FeSb2 [Pnnm], (001) surface, 6.2 Å film by DFT-r2SCAN (remark: doubtful: the average over energy may be far from the value at the Fermi level itself, and can even change the other way) → mean density of states in a window of roughly ±0.2 eV centred on E_F 0.807 states/eV per atom
CoPt [P-3m1] by DFT-r2SCAN (remark: doubtful: it includes the strain energy of another functional's geometry) → ΔH_f -0.1 eV atom⁻¹ [experiment: CoPt (P4/mmm): formation enthalpy -25 kJ/mol (thermochemical compilation)]
(100) RuCu5 surface [C2/m], d_slab = 3.8 Å by PET-OMAD-S (machine-learned potential) → surface energy 1.9 J/m^2
(110) RbAgC2 surface [P4/mmm], d_slab = 18.9 Å by DFT-HSE06 → E_vac − E_CBM 2.1 eV
(0001) VPt3 surface [P63/mmc], d_slab = 6.7 Å by PBEsol+DMFT → theoretical band gap E_g 0.0 eV
(100) K2LaReN4 surface [I-4], d_slab = 6.1 Å by DFT-r2SCAN → mean NN distance 2.124 Å, film thickness t from the outermost nuclear positions 6.028 Å, closest atom–atom distance 1.803 Å
(010) LaO2 surface [P-1], d_slab = 12.7 Å by DFT-PBEsol → mean density of states in a window of roughly ±0.2 eV centred on E_F 0.668 states/eV per atom
Ba2F2BrI [P4mm], Te_Br, on 1 of 4 sublattice sites by N12 (remark: doubtful: it includes the strain energy of another functional's geometry) → substitutional energy 3.0 eV